DFT results

Q: What does HSE06 hybrid DFT give for NiTiF8 [C2/m]?
A: The calculated band gap is 2.2 eV.

Q: What does r2SCAN meta-GGA give for the (1-20) surface of La5Sc3Ti3O18 [P-1]?
A: The surface energy is 1.3 J/m².

Task: estimate the r2SCAN meta-GGA result for Y2Ga2Sb [R-3m].
Answer: mean energy of a set of vacancies 2.18 eV

Q: What does r2SCAN meta-GGA give for the (001) Ni3Ir13 surface [Amm2]?
A: The adsorption energy of H by r2SCAN is -0.68 eV, the adsorption energy of O by r2SCAN is 0.38 eV and the adsorption energy of H less that of O by r2SCAN is -1.06 eV.

Q: What does r2SCAN meta-GGA give for lithium borocarbide [P63/mmc]?
A: The density is 2.17 g/cm³, the energy above competing phases is -87 meV/atom and the cohesive energy is 5.58 eV/atom.

Q: What does the study of a defect (r2SCAN+rVV10, against HSE06's band edges) give for the H_i defect in Be4PoSe3 [P3m1]?
A: The defect's formation energy in mid-gap, under the growth that favours it is 0.91 eV.

Task: estimate the r2SCAN meta-GGA result for the (11-1) Ge3Si5B20 surface [P1] (remark: may be polar).
Answer: surface energy 2.4 J/m²

Q: What does HSE06 hybrid DFT give for Mg3AsN [Imma]?
A: The calculated least direct gap is 2.28 eV and the calculated band gap with spin-orbit coupling is 2.20 eV.

Task: estimate the HSE06 hybrid DFT result for K2ZnS2 [Ibam].
Answer: calculated band gap 3.8 eV
As measured, it has a band gap of 3.9 eV (powder, diffuse reflectance).

Q: What does r2SCAN meta-GGA give for Cu6Al19S32 [Cm]?
A: The volume is 20 Å³ per atom.

Q: What does r2SCAN meta-GGA give for ZrNbSe [P4/nmm]?
A: The volume is 21 Å³ per atom.

Task: estimate the r2SCAN+rVV10 result for RbSrMg2Sn2 [P4/nmm].
Answer: density 3.95 g/cm³, energy above competing phases 9 meV/atom, cohesive energy 2.69 eV/atom and states at Fermi level 0.36 per eV per atom

Task: estimate the HSE06 hybrid DFT result for Mg9PdSi10P20 [P1].
Answer: calculated band gap 1.6 eV

Q: What does r2SCAN meta-GGA give for CuAlMo2O8 [P-1]?
A: The energy of formation is -2.1 eV per atom.

Task: estimate the r2SCAN meta-GGA result for rock-salt SrTe [Fm-3m].
Answer: net moment 0.0 μB per atom

Q: What does r2SCAN meta-GGA give for lead dioxide [P21/c]?
A: The net moment is 0.0 μB per atom.

Q: What does HSE06 hybrid DFT give for Al6CrV4SiO24 [P1]?
A: The calculated least direct gap is 2.78 eV.

Q: What does r2SCAN meta-GGA give for the (001) Ga2Zr7N7 surface [P4/nmm]?
A: The surface energy is 0.8 J/m².

Task: estimate the r2SCAN meta-GGA result for Zn5OS4 [Cmc21].
Answer: volume 18 Å³ per atom

Task: estimate the r2SCAN meta-GGA result for the (10-11) BaIn3Ta4O12 surface [R-3m].
Answer: surface energy 1.0 J/m²

Task: estimate the r2SCAN meta-GGA result for TiCoRuGa [F-43m].
Answer: bulk modulus 222 GPa

Task: estimate the r2SCAN+rVV10 result for Cs5Cu2In2ReSe10 [C2/c].
Answer: energy of formation -0.9 eV per atom

Task: estimate the r2SCAN meta-GGA result for CaIrGe3 [I4mm].
Answer: density 7.67 g/cm³, energy above competing phases 1 meV/atom, cohesive energy 4.70 eV/atom and states at Fermi level 0.32 per eV per atom

Task: estimate the r2SCAN meta-GGA result for Y3Pd2 [R-3].
Answer: density 6.49 g/cm³, cohesive energy 4.84 eV/atom and states at Fermi level 1.035 per eV per atom